- C2H12F6N2Si (space group C2/c): rVV10 (remark: without LO-TO splitting) ω_max(Γ) 3280 cm⁻¹
- InGa2AlSb4 (space group P-42m): r²SCAN calculated energy band gap 0.5 eV
- Cr2MnGeS6 (space group R3), R3-type order, 100% pairs of dissimilar atoms: r²SCAN-L calculated energy band gap 0.0 eV
- TaTi3C2N2 (space group R-3m): PET-OMAD-S (machine-learned potential) cell volume per atom 10 Å3/atom
- hafnium zirconium titanium selenide (HfZrTiSe6) (space group Cm): mBEEF (remark: doubtful: it includes the strain energy of another functional's geometry) ΔE_f -1.3 eV atom⁻¹
- Nb-Ir-Co compound NbIr2Co (space group P4/mmm): HSE K_0 319 GPa
- tungsten titanium tin telluride (WTiSn2Te8) (space group C2/m): r²SCAN-L (remark: doubtful: it includes the strain energy of another functional's geometry) ΔE_f -0.2 eV atom⁻¹
- inverse perovskite InTi3N: MS2 (remark: doubtful: it includes the strain energy of another functional's geometry) ΔE_f -0.9 eV atom⁻¹
- Ni4Mo3WSe16 (space group C2): HSE calculated energy band gap 0.0 eV
- NaLuAg2Cl6 (space group R3), at 6 GPa: LDA (remark: doubtful) directionally averaged hole effective mass (harmonic mean) 1.350 mₑ
- Mg-Mo-Ni-Rh compound Mg2Mo4NiRh5 (space group I4/mmm), +2% equibiaxial strain in (001): LDA (VWN) D(E) averaged from about 0.4 eV below to about 0.4 eV above E_F 0.741 states/eV per atom
- β-molybdenum digermanide, -2.4% equibiaxial strain in (100): SG4 cell volume per atom 14 Å3/atom; vs experiment: unstrained MoGe2 (Pnma): volume = 15.65 Å³/atom (diffraction)
- Ba-Pt-Ni-Zn compound Ba2PtNiZn6 (space group Fm-3m): HSE calculated energy band gap 0.0 eV
- silica (SiO2) (space group P6_322), -1.6% strain applied along the [0001] axis: GGA-PBEsol directionally averaged hole effective mass (harmonic mean) 1.629 mₑ, strain-induced change in total energy 2.926 meV per atom, σ (uniaxial, tension positive) -3.420 GPa
- Mg4PbP2Bi2 (space group P4/mmm): GGA-PBEsol cell volume per atom 27 Å3/atom
- bismuth vanadium fluoride (BiVF6) (space group R-3): GGA-PBEsol net magnetization 0.2 μ_B/atom
- PtReS3Se (space group P3m1): HSE D(E) averaged from about 0.2 eV below to about 0.2 eV above E_F 0.150 states/eV per atom, spin polarisation in the vicinity of the Fermi level 84.90 %, maximum spin magnetic moment on a single atom 0.604 Bohr magnetons
- C4H3As3 (space group Pc): HSE06+D3 (remark: doubtful) electron band mass 1.84 mₑ
- Hf2W2N3 (space group Imm2), -2% biaxial strain in the (010) plane: GGA-PBEsol D(E) averaged from about 0.2 eV below to about 0.2 eV above E_F 0.445 states/eV per atom, strain-induced change in total energy 23.14 meV per atom, avg. in-plane stress (+ = tension) -16.47 GPa
- CdMgSeTe (space group P3m1): GW (G0W0 from r²SCAN) calculated energy band gap 2.2 eV
- chalcopyrite lithium indium telluride: SevenNet-0 (machine-learned potential) cell volume per atom 34 Å3/atom
- V3Cr3Sb2 (space group R32), at 20 GPa: MS-PBEl cell volume per atom 13 Å3/atom
- Nb-W-Mo compound NbW5Mo2 (space group P4/mmm): MS-B86bl (remark: doubtful: it includes the strain energy of another functional's geometry) ΔE_f 0.0 eV atom⁻¹
- Ta7Ni (space group Im-3m): MACE-MPA-0 (machine-learned potential) cell volume per atom 17 Å3/atom